Calculations on CrCuS2 (space group R3m) with HSE yield a computed VBM–CBM gap of 1.11 eV. Experiment gives CrCuS2 (R3m) a band gap of 0.83 eV (nanostructure, UV-vis-NIR absorption).

With HSE, we obtain for an atomically thin sheet of CdSnSe2 (at the lattice parameters of SnGeSe2) (remark: doubtful: the step to a band edge, which was taken from another method's bands, may not hold here) an electron affinity of 3.96 eV.

Calculations on Mg2SeTe (space group Pmn21) with PBEsol+D3 yield a polycrystalline shear modulus in the Voigt-Reuss-Hill approximation of 12.23 GPa, a VRH Young's modulus of 33.63 GPa, a Hill-averaged Poisson ratio of 0.374, a longitudinal acoustic velocity (polycrystalline average) of 4.099 km/s and a transverse wave speed c_T in a polycrystalline solid of 1.836 km/s.

With GGA-PBEsol, we obtain for MgCu2-type Al2Sc a unit-cell edge length a of 7.527 angstrom, a density ρ of 3.081 g/cm3 and an average nearest-neighbor distance ⟨d_NN⟩ of 2.814 angstrom. In experiments on it, a = 7.58 Å (powder XRD) and the density is 3.017 g/cm³ (X-ray density).

Calculations on NbSc3N4 (space group Pm-3m) with PET-OMAD-S (machine-learned potential) yield a compression modulus of 230 GPa.

With LDA (VWN), we obtain for γ-TiH (space group P42/mmc) an average DOS within approximately ±0.2 eV of the Fermi level of 0.590 states/eV per atom.

Calculations on GaInPAs (space group Pmn21) (biaxially strained by +2% in the (001) plane) with GLLB-SC yield a computed direct band gap of 0.495 eV.

With PET-OMat-S (machine-learned potential), we obtain for AlInPSb (space group Pmm2) an average volume per atom of 28.0 Å³ per atom.

With GGA-PBE, we obtain for A15 IrTi3 (-1.6% [111] uniaxial strain) an average DOS within approximately ±0.2 eV of the Fermi level of 1.327 states/eV per atom, an energy difference ΔE with respect to the unstrained lattice of -0.688 meV per atom and a stress along the uniaxial loading direction (positive for tension) of -0.042 GPa.

With GGA-PBE, we obtain for LiCsH4SO5 (space group Cm) a total (electronic + ionic) dielectric constant of 6.4.

With DFT-LDA, we obtain for B2NP (space group P-6m2) (remark: without LO-TO splitting) a highest-frequency Γ mode without LO–TO splitting of 1381 cm⁻¹.

With MACE-MPA-0 (machine-learned potential), we obtain for Ga3Mg (space group Pm-3m) (at the lattice parameters of LuGa3) a longitudinal acoustic velocity (polycrystalline average) of 3.452 km/s, a transverse wave speed c_T in a polycrystalline solid of 1.450 km/s and a Debye temperature from elastic wave velocities of 184.2 K.

With GGA-PBE, we obtain for HfZrSe4 (space group R-3m) an average volume per atom of 22.7 Å³ per atom.

With GFN1-xTB (tight binding), we obtain for ZrSi5N8 (space group Pm) (remark: doubtful) an electron effective mass of 4.71 m_0.

Calculations on Sn2FeTaO6 (space group P4/mmm) with LAK (remark: not the ground state) yield a magnetization M of 0.50 μ_B/atom.

Calculations on In3Sb2As (space group P3m1) with SevenNet-l3i5 (machine-learned potential) yield a polycrystalline shear modulus in the Voigt-Reuss-Hill approximation of 14.12 GPa, a VRH Young's modulus of 37.92 GPa, a C11 of 60.47 GPa, a C12 of 31.18 GPa, a C13 of 28.26 GPa and a C33 of 64.77 GPa.

With GGA-PBEsol, we obtain for CoPt3Cu3 (space group Imm2) an average volume per atom of 13.0 Å³ per atom.

With DFT-LDA, we obtain for BiGaFe2Pr (space group I4mm) an average volume per atom of 18.5 Å³ per atom.

With GGA-PBE, we obtain for ReHfS2Se2 (space group P-6m2) an average DOS within approximately ±0.2 eV of the Fermi level of 0.410 states/eV per atom.

Calculations on CuLiH2 (space group P4/mmm) with optB88-vdW yield an average DOS within approximately ±0.2 eV of the Fermi level of 0.057 states/eV per atom.

With DFT-LDA, we obtain for ZnPb4Se5 (space group I4/mmm) (at the lattice parameters of Pb4SnSe5) a computed VBM–CBM gap of 0.42 eV.

With WC, we obtain for tetragonal Pt2Si an average DOS within approximately ±0.2 eV of the Fermi level of 0.254 states/eV per atom and a Fermi velocity averaged over the Fermi surface of 10.43 10⁵ m/s.

Calculations on Zn4HfSrSb4 (space group P2/m) with GGA-PBEsol yield an average DOS within approximately ±0.2 eV of the Fermi level of 0.387 states/eV per atom.

With GGA-PBEsol, we obtain for Cd3HgS2Se2 (space group P3m1) an average volume per atom of 26.7 Å³ per atom.

Calculations on hieratite (K2SiF6) (biaxially strained by +1% in the (001) plane) with PET-OMat-S (machine-learned potential) yield an energy difference ΔE with respect to the unstrained lattice of 0.321 meV per atom and a mean in-plane normal stress in the tension-positive convention of 0.317 GPa.

Calculations on CuSb4AlTe8 (space group C2/m) (+2% uniaxial strain along [010], other dimensions held) with rev-vdW-DF2 yield an average nearest-neighbor distance ⟨d_NN⟩ of 2.895 angstrom, a min. Sb–1NN distance of 2.911 angstrom and a maximum distance from Sb to its first-shell neighbors of 3.327 angstrom.

With SevenNet-l3i5 (machine-learned potential), we obtain for ZrTiSn2O6 (space group P4/mmm) a C44 of 58.72 GPa, a Hill-averaged Poisson ratio of 0.306, a longitudinal acoustic velocity (polycrystalline average) of 6.684 km/s, a transverse wave speed c_T in a polycrystalline solid of 3.536 km/s and a Debye temperature from elastic wave velocities of 493.7 K.

Calculations on Al8Co3Pt5 (space group Pmmm) with GGA-PBEsol yield a magnetization M of 0.15 μ_B/atom.

Calculations on InScO3 (space group R3c) (biaxially strained by +1% in the (10-10) plane) with HSEsol yield a computed VBM–CBM gap of 4.26 eV.

With EAM (force field), we obtain for TaWCo4 (space group P-6m2) an average volume per atom of 12.9 Å³ per atom.

Calculations on B6N5P (space group R32) with GFN1-xTB (tight binding) (remark: doubtful) yield a m_h* (harmonic average over directions) of 0.710 m_0.

With r²SCAN, we obtain for GaAuMg (space group P-62m) (biaxially strained by -1% in the (11-20) plane) an average volume per atom of 17.4 Å³ per atom. Experiment gives unstrained GaAuMg (P-62m) a volume of 17.62 Å³/atom (296 K, diffraction).